Cr3Ru3P2 [Pm, monoclinic], -1% (010) biaxial strain
functional: DFT-PBEsol
average DOS within approximately ±0.2 eV of the Fermi level: 0.797 states/eV per atom
strain energy: 3.433 meV per atom
mean in-plane stress σ_∥ (positive = tensile): -4.435 GPa

In2GaAlSe6 [R3, rhombohedral]
functional: DFT (r2SCAN)
mean atomic volume: 23.4 Å^3/atom

Pt2Se3Te [P3m1, trigonal]
functional: PBE+D3(BJ)
lattice constant a: 3.849 Å
unit-cell parameter c: 9.706 Å
calculated density: 10.06 g/cm³
average nearest-neighbour interatomic distance: 2.568 Å

RhSi [P2_1/c, monoclinic], -0.5% (100) biaxial strain
functional: DFT-PBE
remark: doubtful
average DOS within approximately ±0.2 eV of the Fermi level: 0.090 states/eV per atom

BaPbOS [R3m], -2% uniaxial strain along [0001]
functional: DFT-PBE
calculated direct gap E_g,dir: 1.870 eV

InS [I4/mcm, tetragonal], +0.75% axial strain in the [110] direction
functional: DFT-PBEsol
strain energy: 0.119 meV per atom
uniaxial stress σ (positive in tension): 0.254 GPa

TiNbGe2 [Cmmm], -1% biaxial strain in the (001) plane
functional: DFT (r2SCAN)
lattice constant a: 3.611 Å
unit-cell edge length b: 4.697 Å
unit-cell parameter c: 7.655 Å
calculated density: 7.316 g/cm³
average nearest-neighbour interatomic distance: 2.612 Å
d_min(Ge–first shell): 2.594 Å

SnSi3 [P-4m2, tetragonal]
functional: vdW-DF2
remark: without LO-TO splitting
highest-frequency Γ mode without LO–TO splitting: 423 1/cm

orthorhombic NiGe, -0.8% axial strain in the [100] direction
functional: DFT-PBEsol
lattice constant a: 5.287 Å
unit-cell edge length b: 3.445 Å
unit-cell parameter c: 5.753 Å
calculated density: 8.325 g/cm³
average nearest-neighbour interatomic distance: 2.322 Å
d_min(Ge–first shell): 2.322 Å
observed: NiGe (Pnma): a = 5.381, b = 3.428, c = 5.811 Å (diffraction, on the paper's own axes)

MnFeNi6 [P4/mmm, tetragonal]
functional: PET-OMat-S (machine-learned potential)
min. optical phonon freq. at Γ (imag. as negative): 88.79 1/cm

GeSe, 2D sheet, +1.5% in-plane biaxial strain
functional: HSEsol
EA: 4.27 eV

Hg5S3Se2 [R3m, rhombohedral]
functional: PW91
mean atomic volume: 28.5 Å^3/atom

Nb3Al5 [Pmmm, orthorhombic], +1.5% (001) biaxial strain
functional: DFT-PBEsol
lattice constant a: 3.894 Å
unit-cell edge length b: 4.082 Å
unit-cell parameter c: 8.183 Å
calculated density: 5.281 g/cm³
average nearest-neighbour interatomic distance: 2.757 Å
d_min(Al–first shell): 2.710 Å

Al2AsSb [P-4m2, tetragonal], +3% (001) biaxial strain
functional: LAK
min. optical phonon freq. at Γ (imag. as negative): 95.39 1/cm

Ta2CrC3 [Immm, orthorhombic], +2% (001) biaxial strain
functional: DFT-PBEsol
lattice constant a: 3.159 Å
unit-cell edge length b: 4.458 Å
unit-cell parameter c: 9.030 Å
calculated density: 11.75 g/cm³
average nearest-neighbour interatomic distance: 2.160 Å
d_min(Ta–first shell): 2.178 Å

InBAsP [Pmn2_1, orthorhombic], -2.4% biaxial strain in (001), no Poisson relaxation
functional: HSE06@PBE
calculated direct gap E_g,dir: 0.828 eV